Simulation summary

1. Al3CuRu2W2 in P4mm, #99: DFT-LDA V/N 14.1 A^3/atom
2. AgCa2In in P4/mmm, #123: PET-OMat-S (machine-learned potential) (remark: without LO-TO splitting) highest-frequency Γ mode without LO–TO splitting 160 cm⁻¹
3. Al3GaN4 in P3m1, #156, -1.2% uniaxial strain along [0001]: GLLB-SC calculated band-gap energy 5.44 eV; vs measured: Al3GaN4 (alloy, P63mc): band gap = 5.2 eV (film, doped, 295 K, photoluminescence)
4. clausthalite (PbSe), +2.4% biaxial strain in the (110) plane: vdW-DF2 V/N 33.9 A^3/atom; vs measured: unstrained PbSe (Fm-3m): volume = 28.67 Å³/atom (298 K, diffraction)
5. AgBr6LiPb2 in R3, #146, on the lattice of LiAgPb2Cl6: DFT (r2SCAN) calculated Eg^dir 3.281 eV
6. ZnCd2HgSe4 in Cm: sX-LDA calculated band-gap energy 1.07 eV
7. Ge4Sn in C2/m, #12: DFT (r2SCAN) lowest ω_opt(Γ) (< 0 if imaginary) 55.82 cm⁻¹, κl,avg (300 K) 25.58 W/(m·K), directionally averaged lattice thermal conductivity at 300 K without isotope scattering 27.69 W/(m·K)
8. BiIn6P3Sb2 in P3m1, #156: PET-OMat-S (machine-learned potential) polycrystalline shear modulus in the Voigt-Reuss-Hill approximation 18.69 GPa, aggregate Young's modulus Y (VRH) 48.79 GPa, C11 68.54 GPa, C12 27.47 GPa, C13 25.96 GPa, C33 81.16 GPa
9. Fe2Mn in Cmcm, #63, +2.4% biaxial strain in the (100) plane: MEAM (force field) energy relative to the unstrained structure 8.344 meV/atom, average of the two in-plane principal stresses (tension taken as positive) 4.681 GPa
10. AgCl6Cs2In double perovskite in Fm-3m, #225: DFT (r2SCAN) V/N 29.1 A^3/atom; vs measured: volume = 28.68 Å³/atom (213 K, diffraction)
11. Br4Cs2InNa in P2/m, #10: hybrid DFT (HSE06) ⟨dNN⟩ (Cs site, 6-fold coordination) 3.613 Å
12. AlPt4 in I4/m, #87: SG4 DOS near EF (about ±0.4 eV) 0.907 states/eV per atom, highest zone-center phonon frequency of the computed cell 241.7 cm⁻¹
13. AlNi2 in Cmc2_1, #36, at 10 GPa: DFT (PBEsol) calculated band-gap energy 0.00 eV
14. Al2Te4Zn in I-4, #82: N12 V/N 30.2 A^3/atom
15. Rb2NaRhBr6 in P-3m1: DD-r2SCANH calculated band-gap energy 4.52 eV
16. Mo2Nb4V3 in P-3m1, #164: TM calculated band-gap energy 0.00 eV
17. InGaAl2N4 in R-3m, -1% uniaxial strain along [0001]: DFT (r2SCAN) (remark: without LO-TO splitting) highest-frequency Γ mode without LO–TO splitting 755 cm⁻¹
18. In3GaSe4 in R3m, +3% biaxial strain in the (0001) plane, other dimensions held: r2SCAN+D3(BJ) (remark: without LO-TO splitting) highest-frequency Γ mode without LO–TO splitting 248 cm⁻¹
19. Ca4Nb2O9 in P6_3/m, #176: DFT (PBEsol) calculated Eg^dir 4.174 eV
20. 33R-CSi, +0.5% biaxial strain in the (11-20) plane: DFT (PBEsol) low-frequency dielectric constant 10.7; vs measured: unstrained CSi (phase not stated): static permittivity = 9.8
21. Ge2HfO8Sn in Pmmm, #47: DD-RSH-CAM calculated Eg^dir 4.667 eV
22. Au8NbTa in Cmmm, #65: DFT (r2SCAN) (remark: without LO-TO splitting) highest-frequency Γ mode without LO–TO splitting 205 cm⁻¹
23. GeO4Zr in I4_1md, #109: hybrid DFT (HSE06) (remark: without LO-TO splitting) highest-frequency Γ mode without LO–TO splitting 837 cm⁻¹; vs measured: GeO4Zr (I41/a): highest zone-centre phonon = 802 cm⁻¹ (powder, Raman spectroscopy)
24. CuAl2-type NiTa2 in I4/mcm, #140: DFT (r2SCAN) unit cell dimension a 6.189 Å, c-axis length 4.842 Å, ρ 15.06 g/cm^3, nearest-neighbor distance averaged over all atoms 2.556 Å, shortest Ni–neighbor distance in the first coordination shell 2.421 Å, maximum first-shell bond length around nickel 2.624 Å; vs measured: a = 6.216, c = 4.872 Å (diffraction)
25. Ba2Hg in I4/mmm, #139: rev-vdW-DF2 DOS near EF (about ±0.2 eV) 0.971 states/eV per atom, mean Fermi velocity ⟨vF⟩ 4.338 10⁵ m/s
26. Na2GeBr2Cl2 in Cmmm, +2% uniaxial strain along [010]: hybrid DFT (HSE06) calculated band-gap energy 3.68 eV
27. I4InK2Na in P2/m, #10: DFT-LDA calculated band-gap energy 2.55 eV
28. HgLuO2Y in I4mm, #107: rev-vdW-DF2 (remark: doubtful: it includes the strain energy of another functional's geometry) formation energy per atom -2.67 eV/atom
29. AgRh2Y3 in P4/mmm, #123, +0.75% biaxial strain in the (001) plane: PET-OMAD-S (machine-learned potential) lowest ω_opt(Γ) (< 0 if imaginary) 57.66 cm⁻¹
30. CsN3 in P4/mmm: SevenNet-l3i5+D3(BJ) (machine-learned potential) C44 2.63 GPa, Poisson's ratio (Hill) 0.346
31. CN4Nb5 in P-6m2, #187: vdW-DF-cx V/N 10.9 A^3/atom
32. Tl2H2I3Br in Fmm2, -1% biaxial strain in the (001) plane: PET-MAD-S 1.6 (machine-learned potential) lowest ω_opt(Γ) (< 0 if imaginary) 19.97 cm⁻¹